Calculated properties

compound & symmetry & case & theory & result & experiment \\
\hline
tetragonal Al2InN4Sc & I-42m & - & GGA-PBEsol & energy relative to the I-4 ordering 32.60 meV/atom & - \\
HgZn4S5 & R3m & - & PET-OMat-S (machine-learned potential) & bulk modulus B 64 GPa & - \\
tetragonal B2C2FeTb & I4/mmm & - & GGA-PBE & lattice constant a 7.546 Å; lattice parameter c 8.113 Å & - \\
rhombohedral CrGaO3 & R32 & (0001) plane strained biaxially by +1.5% & PET-OMat-S (machine-learned potential) & E(ε) − E(0) 5.215 meV/atom; mean in-plane stress (negative in compression) 5.426 GPa & - \\
trigonal MgS4Zn3 & P3m1 & (0001) plane strained biaxially by +1% & HSEsol & calculated direct band gap 3.449 eV & Zn0.75Mg0.25S (alloy, P63mc): band gap 3.95 eV (film, 300 K, optical transmission) \\
BaPb3 & Pm-3m & - & GGA-PBEsol & volume per atom 32 Å3/atom & - \\
hexagonal ReSiTi & P-62m & uniaxial strain ∥ [0001]: +2% & LDA & electronic density of states near the Fermi level (within about 0.2 eV) 0.265 states/eV per atom & - \\
orthorhombic O8Ti2VW & Pmmm & - & GGA-PBE & first-shell O bond distance (max.) 2.026 Å & - \\